With HSE06@PBE, we obtain for GeSnSi2O8 (space group P3) a calculated band gap of 4.58 eV. With PBE, we obtain for Ti4PtPd3Si8 (space group Pm) (+2.4% shear, axes [010] and [001]) a calculated band gap of 0.00 eV. Calculations on NbSiC2 (space group P3m1) with revPBE yield a calculated band gap of 0.00 eV. With r2SCAN, we obtain for CdSiBi2 (space group I-42d) a calculated band gap of 0.00 eV. Calculations on Ti2CN (space group R-3m) (+3% (0001) biaxial strain, out-of-plane dimension fixed) with TPSS yield a calculated band gap of 0.00 eV. With r2SCAN, we obtain for PbSnO2 (space group R3m) a calculated band gap of 1.50 eV. With LDA (VWN), we obtain for CdS (space group P63/mmc) a calculated band gap of 0.36 eV. Experiment gives CdS (greenockite, P63mc) a band gap of 2.4 eV. Calculations on Y3Sc2InN6 (space group P3m1) with HSE06 yield a calculated band gap of 1.47 eV. With PBE0, we obtain for InGaN2 (space group P3m1) a calculated band gap of 1.92 eV. In the lab, In0.5Ga0.5N (alloy, wurtzite, P63mc) shows a band gap of 1.75 eV (film, 295 K, optical absorption). With LDA, we obtain for γ′-Ni3Al (space group Pm-3m) (at 8 GPa) a calculated band gap of 0.00 eV. As measured, Ni3Al (Cu3Au type, Pm-3m) at ambient pressure has a band gap of 0 eV (a metal, no gap). With HSE06@PBE, we obtain for In2O3 (space group Pbcn) a calculated band gap of 2.22 eV. Measurements on In2O3 (cubic, Ia-3) find a band gap of 2.8 eV. With HSE06@PBE, we obtain for HfZrS2Se2 (space group Pm) (+2.4% uniaxial strain parallel to [010]) a calculated band gap of 1.29 eV. With r2SCAN, we obtain for Si4CGe3 (space group Amm2) (+1.6% uniaxial strain parallel to [010]) a calculated band gap of 0.00 eV. With HSE06@PBE, we obtain for Ge2HfN4 (space group Pm) a calculated band gap of 2.75 eV. With GW (G0W0@PBE), we obtain for Mg2ZnO3 (space group P-3m1) a calculated band gap of 5.06 eV. Calculations on Sn6C5 (space group C2/m) with LDA yield a calculated band gap of 0.00 eV.